Computed values

Formula	Space group	Case	Method	Result	experiment
ZnCuAgPt	-	(110)-oriented film, about 9 Å thick (on the ordered crystal's own axes), with Pd for the outermost Ag	r²SCAN	calculated energy gap 0.00 eV	-
InScN₂ (1 1 0) surface	P4/mmm	6.8 Å film	HSE	calculated direct band gap 1.339 eV	-
wurtzite CdS (101̄0) surface	P6₃mc	14.3 Å film	PBE0@PBE	calculated direct band gap 2.989 eV	bulk CdS (P63mc): band gap 2.42 eV
SnHfSi₂O₈	Cm	-	GGA-PBE	density 5.821 g/cm^3; mean nearest-neighbour distance 1.836 angstrom; a 10.39 angstrom; lattice constant b 3.803 angstrom; c 7.449 angstrom; angle between the a and c axes of the conventional cell 111.1 deg	-